{"compound": "hexagonal ZnTe(11-20) surface", "space_group": "P6_3mc", "system": "d_slab = 8.6 Å", "observed": "ZnTe (cubic, F-43m): electron affinity = 3.5 eV", "method": "DFT-PBEsol", "electron affinity [eV]": 3.22}
{"compound": "WCu", "space_group": "Cmme", "system": "(010) surface, 8.2 Å film", "method": "DFT-PBE", "work function [eV]": 4.51}
{"compound": "NiAs-type PdSb", "method": "AM05", "density of states within about 0.2 eV of the Fermi level [states/eV per atom]": 0.426, "mean Fermi velocity [10⁵ m/s]": 8.265}
{"compound": "CaMg2Sb2(0001) surface", "space_group": "P-3m1", "system": "d_slab = 22.4 Å", "method": "HSE06@PBE", "calculated band gap [eV]": 1.75}
{"compound": "B2NP(11-20) surface", "space_group": "R3m", "system": "d_slab = 7.2 Å", "method": "vdW-DF-cx", "remark": "doubtful: it includes the strain energy of another functional's geometry", "surface energy [J/m²]": 0.94}
{"compound": "MgZnSe2", "space_group": "P3m1", "method": "DFT (r2SCAN)", "calculated widest gap near the Fermi level [eV]": 2.124, "calculated gap between filled and empty levels [eV]": 2.124}
{"compound": "CuTe(110) surface", "space_group": "Fm-3m", "system": "d_slab = 7.6 Å", "method": "DFT (r2SCAN)", "work function [eV]": 4.87}
{"compound": "SbVC2", "space_group": "R3m", "system": "sheet, 2L", "method": "PBE+D2", "remark": "doubtful", "ionization energy [eV]": 5.69}
{"compound": "NaSbTe2", "space_group": "C2/m", "observed": "NaSbTe2 (alloy, Fm-3m): band gap = 0.47 eV", "method": "PW91", "calculated band gap [eV]": 0.72}
{"compound": "ZrAs2", "space_group": "Pnma", "system": "(001) surface, 18.2 Å film", "method": "DFT (LDA)", "remark": "doubtful: it includes the strain energy of another functional's geometry", "surface energy [J/m²]": 1.50}
{"compound": "Al2CTe", "space_group": "R3m", "method": "DFT-PBE", "bulk modulus [GPa]": 60}
{"compound": "V2CN", "space_group": "P4/mmm", "system": "(110) surface, 10.3 Å film", "method": "DFT-PBE", "density of states within about 0.2 eV of the Fermi level [states/eV per atom]": 0.712}
{"compound": "cubic BaTiO3", "space_group": "Pm-3m", "observed": "BaTiO3 (P4mm): formation enthalpy = -1647 kJ/mol (298 K)", "method": "DFT (r2SCAN)", "formation energy [eV per atom]": -3.43}
{"compound": "Ga6AlInO12", "space_group": "P1", "method": "DFT-PBE", "remark": "doubtful: it includes the strain energy of another functional's geometry", "formation energy [eV per atom]": -1.85}
{"compound": "MnP-type PdSi", "space_group": "Pnma", "system": "(010) surface, 5.2 Å film", "method": "DFT (r2SCAN)", "remark": "doubtful: it includes the strain energy of another functional's geometry", "surface energy [J/m²]": 1.42}
{"compound": "TaSiC2(11-20) surface", "space_group": "P3m1", "system": "d_slab = 4.8 Å", "method": "DFT-PBE", "work function [eV]": 4.23}